First-principles data

Crystal	Symmetry	System	Theory	Computed lowest direct band-gap energy E$_{dir}$ [eV]	lab value
Ga$_{2}$AlSb$_{3}$(010) surface	Imm2	thickness t = 19.5 Å	PBE0@PBE	2.176	-
hexagonal-diamond germanium(11$\bar{2}$0) surface	P6$_{3}$/mmc	slab thickness 8.0 Å, H-passivated	HSEsol	2.324	-
4H-SnS2	P63mc	sheet, 3 layers	HSE06@PBE	2.369	bulk SnS2 (P-3m1): smallest direct gap 2.88 eV (optical measurement)
wurtzite cadmium monoxide(10$\bar{1}$0) surface	P6$_{3}$mc	thickness t = 15.7 Å	PBE+D3(BJ)	0.258	bulk CdO (rock salt, Fm-3m): smallest direct gap 2.3 eV
AgCl (silver monochloride)	-	film with its surfaces parallel to the (001) planes, approx. thickness 11 Å, Na instead of the outermost Ag	PBE0@PBE	5.566	-
LiPN2	I-42d	(110) surface, 9.7 Å film	GGA-PBE	3.075	-
ordered Hf$_{0.75}$Ti$_{0.25}$S$_{2}$	P$\bar{3}$m1	ultrathin sheet, 1 monolayer	r²SCAN	0.963	-
ordered Hf$_{0.5}$Zr$_{0.5}$O$_{2}$	Pmmn	-	HSE06@PBE	6.212	-